Task: estimate the DFT (PBEsol) result for BaCsSb (space group P6₃/mmc, No. 194).
Answer: elastic constant C33 39.28 GPa, elastic constant C44 18.22 GPa, maximum phonon frequency at Γ (simulation cell) 97.19 cm⁻¹, isotropic Poisson ratio (VRH) 0.217, longitudinal acoustic velocity (polycrystalline average) 2.889 km s⁻¹ and polycrystalline shear wave velocity 1.737 km s⁻¹

Q: What does DFT-LDA give for BiSeI (space group P6₃mc, No. 186)?
A: The elastic constant C33 is 39.80 GPa, the elastic constant C44 is 15.63 GPa and the isotropic Poisson ratio (VRH) is 0.285.

Task: estimate the DFT (PBEsol) result for Ni₂YSiGe (space group P4/nmm, No. 129) (m/n superlattice, m = 1, n = 1).
Answer: elastic constant C33 215.5 GPa, elastic constant C44 78.39 GPa, maximum phonon frequency at Γ (simulation cell) 377.9 cm⁻¹, isotropic Poisson ratio (VRH) 0.310, longitudinal acoustic velocity (polycrystalline average) 5.801 km s⁻¹ and polycrystalline shear wave velocity 3.046 km s⁻¹

Task: estimate the HSE06 hybrid DFT result for Rh2Ag (space group P-3m1).
Answer: elastic constant C33 299.4 GPa, elastic constant C44 54.78 GPa, isotropic Poisson ratio (VRH) 0.309, longitudinal acoustic velocity (polycrystalline average) 4.991 km s⁻¹, polycrystalline shear wave velocity 2.623 km s⁻¹ and Debye temperature derived from elastic moduli 356.0 K

Q: What does r2SCAN meta-GGA give for bct Sn (space group I4/mmm, No. 139)?
A: The elastic constant C33 is 66.39 GPa, the elastic constant C44 is 9.50 GPa and the isotropic Poisson ratio (VRH) is 0.400.
When Sn (I41/amd) is measured, the Poisson's ratio is 0.34 (298 K).

Q: What does r2SCAN meta-GGA give for Ag₂KFrTe₂ (space group P-3m1, No. 164)?
A: The elastic constant C33 is 28.08 GPa, the elastic constant C44 is 12.07 GPa, the isotropic Poisson ratio (VRH) is 0.258, the longitudinal acoustic velocity (polycrystalline average) is 2.824 km s⁻¹, the polycrystalline shear wave velocity is 1.613 km s⁻¹ and the Debye temperature derived from elastic moduli is 162.6 K.

Q: What does DFT (PBEsol) give for GaZnTi (space group P6₃/mmc, No. 194)?
A: The elastic constant C33 is 206.7 GPa, the elastic constant C44 is 95.84 GPa, the isotropic Poisson ratio (VRH) is 0.218, the longitudinal acoustic velocity (polycrystalline average) is 5.925 km s⁻¹, the polycrystalline shear wave velocity is 3.556 km s⁻¹ and the Debye temperature derived from elastic moduli is 477.0 K.

Q: What does DFT-LDA give for Ca2SnPbAsP (space group P4mm) (1 + 1 superlattice)?
A: The elastic constant C33 is 99.84 GPa, the elastic constant C44 is 23.00 GPa, the isotropic Poisson ratio (VRH) is 0.256, the longitudinal acoustic velocity (polycrystalline average) is 3.983 km s⁻¹, the polycrystalline shear wave velocity is 2.280 km s⁻¹ and the Debye temperature derived from elastic moduli is 256.4 K.

Q: What does optB88-vdW give for Cd₂RbCsSb₂ (space group P4mm, No. 99)?
A: The elastic constant C33 is 30.29 GPa, the elastic constant C44 is 6.13 GPa, the maximum phonon frequency at Γ (simulation cell) is 121.5 cm⁻¹, the isotropic Poisson ratio (VRH) is 0.300, the longitudinal acoustic velocity (polycrystalline average) is 2.538 km s⁻¹ and the polycrystalline shear wave velocity is 1.355 km s⁻¹.

Q: What does DFT (PBEsol) give for ZnAuPtPd (space group P4/mmm, No. 123) (m/n superlattice, m = 1, n = 1)?
A: The elastic constant C33 is 226.7 GPa, the elastic constant C44 is 80.86 GPa, the isotropic Poisson ratio (VRH) is 0.381, the longitudinal acoustic velocity (polycrystalline average) is 4.082 km s⁻¹, the polycrystalline shear wave velocity is 1.788 km s⁻¹ and the Debye temperature derived from elastic moduli is 244.0 K.

Q: What does DFT (PBEsol) give for Zr2Si (space group P4/nmm)?
A: The elastic constant C33 is 294.1 GPa, the elastic constant C44 is 75.21 GPa, the isotropic Poisson ratio (VRH) is 0.278, the longitudinal acoustic velocity (polycrystalline average) is 5.964 km s⁻¹, the polycrystalline shear wave velocity is 3.305 km s⁻¹ and the Debye temperature derived from elastic moduli is 410.6 K.

Q: What does DFT (PBEsol) give for WV₃Zr₂ (space group R-3m, No. 166)?
A: The elastic constant C33 is 242.6 GPa, the elastic constant C44 is 38.22 GPa, the isotropic Poisson ratio (VRH) is 0.398, the longitudinal acoustic velocity (polycrystalline average) is 5.032 km s⁻¹, the polycrystalline shear wave velocity is 2.069 km s⁻¹ and the Debye temperature derived from elastic moduli is 273.8 K.

Q: What does DFT (PBEsol) give for Ga2Se2S (space group I41md)?
A: The elastic constant C33 is 44.37 GPa, the elastic constant C44 is 17.51 GPa, the maximum phonon frequency at Γ (simulation cell) is 385.0 cm⁻¹, the median energy of optical transitions is 5.249 eV, the isotropic Poisson ratio (VRH) is 0.330 and the longitudinal acoustic velocity (polycrystalline average) is 3.198 km s⁻¹.

Q: What does HSE06 hybrid DFT give for Mo₂C (space group P-3m1, No. 164)?
A: The elastic constant C33 is 536.0 GPa, the elastic constant C44 is 157.6 GPa, the isotropic Poisson ratio (VRH) is 0.262, the longitudinal acoustic velocity (polycrystalline average) is 7.623 km s⁻¹, the polycrystalline shear wave velocity is 4.332 km s⁻¹ and the Debye temperature derived from elastic moduli is 622.1 K.
Measurements on Mo2C (Pbcn) find a Poisson's ratio of 0.264 (ultrasonic pulse-echo), a longitudinal speed of sound of 6.906 km/s (polycrystal, ultrasonic pulse-echo) and a transverse speed of sound of 3.905 km/s (polycrystal, ultrasonic pulse-echo). Measurements on MoC0.5 (α-Mo2C, orthorhombic, Pbcn) find a Debye temperature of 473 K (calorimetric, carbon ordered, low-temperature heat capacity).

Task: estimate the r2SCAN meta-GGA result for CuSrP (space group P-6m2, No. 187).
Answer: elastic constant C33 122.7 GPa, elastic constant C44 38.83 GPa, isotropic Poisson ratio (VRH) 0.221, longitudinal acoustic velocity (polycrystalline average) 5.334 km s⁻¹, polycrystalline shear wave velocity 3.191 km s⁻¹ and Debye temperature derived from elastic moduli 382.6 K

Q: What does r2SCAN meta-GGA give for ZnRbP (space group P6₃/mmc, No. 194)?
A: The elastic constant C33 is 60.34 GPa, the elastic constant C44 is 18.03 GPa, the isotropic Poisson ratio (VRH) is 0.215, the longitudinal acoustic velocity (polycrystalline average) is 4.530 km s⁻¹, the polycrystalline shear wave velocity is 2.731 km s⁻¹ and the Debye temperature derived from elastic moduli is 303.4 K.

Q: What does HSE06 hybrid DFT give for Ba4GeP (space group P4/mmm)?
A: The elastic constant C33 is 59.27 GPa, the elastic constant C44 is 8.03 GPa, the isotropic Poisson ratio (VRH) is 0.296, the longitudinal acoustic velocity (polycrystalline average) is 3.135 km s⁻¹, the polycrystalline shear wave velocity is 1.688 km s⁻¹ and the Debye temperature derived from elastic moduli is 163.5 K.

Task: estimate the rVV10 result for NbSe₂H (space group R3m, No. 160).
Answer: elastic constant C33 50.37 GPa, elastic constant C44 12.27 GPa, maximum phonon frequency at Γ (simulation cell) 1167 cm⁻¹ and isotropic Poisson ratio (VRH) 0.257

Q: What does HSE06 hybrid DFT give for Ti₂Si (space group P4/nmm, No. 129)?
A: The elastic constant C33 is 317.4 GPa, the elastic constant C44 is 86.07 GPa and the isotropic Poisson ratio (VRH) is 0.373.

Q: What does HSE06 hybrid DFT give for Ru₃WTi₂Ta₂ (space group P4/mmm, No. 123) (m/n superlattice, m = 4, n = 4)?
A: The elastic constant C33 is 442.1 GPa, the elastic constant C44 is 69.03 GPa, the isotropic Poisson ratio (VRH) is 0.341, the longitudinal acoustic velocity (polycrystalline average) is 5.337 km s⁻¹, the polycrystalline shear wave velocity is 2.624 km s⁻¹ and the Debye temperature derived from elastic moduli is 353.1 K.

Q: What does rev-vdW-DF2 give for 1T-TaSe₂ (space group P-3m1, No. 164)?
A: The elastic constant C33 is 48.89 GPa, the elastic constant C44 is 17.13 GPa and the isotropic Poisson ratio (VRH) is 0.210.

Task: estimate the DFT (PBEsol) result for Cu₂NaKTe₂ (space group P-3m1, No. 164).
Answer: elastic constant C33 31.81 GPa, elastic constant C44 13.05 GPa, isotropic Poisson ratio (VRH) 0.255, longitudinal acoustic velocity (polycrystalline average) 3.576 km s⁻¹, polycrystalline shear wave velocity 2.052 km s⁻¹ and Debye temperature derived from elastic moduli 230.4 K

Q: What does HSE06 hybrid DFT give for AlB2-type TaB₂ (space group P6/mmm, No. 191)?
A: The elastic constant C33 is 492.3 GPa, the elastic constant C44 is 222.5 GPa, the isotropic Poisson ratio (VRH) is 0.227, the longitudinal acoustic velocity (polycrystalline average) is 7.042 km s⁻¹, the polycrystalline shear wave velocity is 4.184 km s⁻¹ and the Debye temperature derived from elastic moduli is 661.5 K.
When it is measured, the Debye temperature is 545 K.

Task: estimate the DFT (PBEsol) result for Ca2Sn2AsP (space group P4mm).
Answer: elastic constant C33 102.3 GPa, elastic constant C44 21.78 GPa, isotropic Poisson ratio (VRH) 0.259, longitudinal acoustic velocity (polycrystalline average) 4.325 km s⁻¹, polycrystalline shear wave velocity 2.465 km s⁻¹ and Debye temperature derived from elastic moduli 276.7 K

Task: estimate the HSE06 hybrid DFT result for CuNiNa₂As₂ (space group P-6m2, No. 187).
Answer: elastic constant C33 38.91 GPa, elastic constant C44 16.16 GPa, isotropic Poisson ratio (VRH) 0.325, longitudinal acoustic velocity (polycrystalline average) 4.046 km s⁻¹, polycrystalline shear wave velocity 2.058 km s⁻¹ and Debye temperature derived from elastic moduli 253.2 K

Q: What does r2SCAN meta-GGA give for Pd₂Mo (space group I4/mmm, No. 139)?
A: The elastic constant C33 is 321.4 GPa, the elastic constant C44 is 112.9 GPa, the isotropic Poisson ratio (VRH) is 0.308, the longitudinal acoustic velocity (polycrystalline average) is 5.486 km s⁻¹, the polycrystalline shear wave velocity is 2.887 km s⁻¹ and the Debye temperature derived from elastic moduli is 390.2 K.

Q: What does r2SCAN meta-GGA give for MgCaCs₂Sb₂ (space group P-4m2, No. 115)?
A: The elastic constant C33 is 27.80 GPa, the elastic constant C44 is 6.19 GPa, the isotropic Poisson ratio (VRH) is 0.273, the longitudinal acoustic velocity (polycrystalline average) is 2.895 km s⁻¹, the polycrystalline shear wave velocity is 1.618 km s⁻¹ and the Debye temperature derived from elastic moduli is 156.6 K.